Calculated properties

Formula  Symmetry  System  Functional  Result  lab value
sodium calcium phosphate (NaCaPO4)  Pnma  -  PBEsol ΔSCF, scaled to measurement  estimated position of the lowest-energy 4f–5d absorption of trivalent cerium 3.63 eV  -
AlNiGd3O7  P6_3  -  r2SCAN meta-GGA  average volume per atom 12.4 Å³ per atom  -
WV7Ta7HfO40  Cm  -  r2SCANh  enthalpy of formation -2.83 eV/atom  -
copper metaborate (CuB2O4)  P2_1/c  -  r2SCAN meta-GGA  elastic shear modulus 58 GPa; Young's modulus E 143 GPa  -
Ta2HfThN6  Pmc2_1  -  r2SCAN meta-GGA  elastic shear modulus 106 GPa; Young's modulus E 276 GPa  -
InNi2Co11  P4/nmm  -  r2SCAN meta-GGA  calculated energy band gap 0.00 eV  -
CoZr2Sb2  F-43m  -  a learned potential, on slabs that it relaxed and DFT didn't  ⟨γ⟩_Wulff (MLIP-relaxed slabs, not DFT-relaxed) 1.60 J/m²; relative area of the predominant {hkl} family on the equilibrium crystal shape (ECS), from MLIP-optimized slabs without DFT reoptimization 29 %; Wulff shape flatness (MLIP-relaxed slabs, no DFT relaxation) 1; elongation of the Wulff construction from slabs optimized with a machine learning interatomic potential but not with DFT 1; Wulff particle sphericity Ψ (surface slabs relaxed by a machine-learning force field, not DFT) 0.97  -
VNiCuO4  Cmcm  (010) surface  the study of adsorption in HSE06 (starting from r2SCAN's structures)  HSE06 adsorption energy of CO -0.52 eV; HSE06 adsorption energy of H2O -0.71 eV; HSE06-calculated ΔΔE_ads(CO − H2O) 0.19 eV  -
tungsten trioxide (WO3)  P6cc  -  r2SCAN meta-GGA  bulk modulus 133 GPa  WO3 (P21/c): bulk modulus 27 GPa
Zr5Sb3N  P6_3/mcm  -  r2SCAN meta-GGA  mass per unit volume 7.82 g/cm^3; cohesive energy 5.59 eV/atom; DOS at EF 0.63 per eV per atom  -
GeSi4As  R-3m  -  r2SCAN+D4  enthalpy of formation 0.02 eV/atom  -
BaZr2Ir3PtAl2  P4/nmm  (001) surface  r2SCAN meta-GGA  WF 1.85 eV  -
Al2N  P3m1  -  r2SCAN meta-GGA  total magnetic moment per atom 0.00 Bohr magnetons per atom  -
gadolinium oxide (Gd2O3)  P2_1/m  -  BEEF-vdW  average volume per atom 15.1 Å³ per atom  Gd2O3 (Ia-3): volume 15.70 Å³/atom (diffraction)
chalcopyrite GaInSb2  -  -  r2SCAN+rVV10  enthalpy of formation -0.20 eV/atom  -
ZrEu4N4  R-3m  -  r2SCAN meta-GGA  enthalpy of formation -1.33 eV/atom  -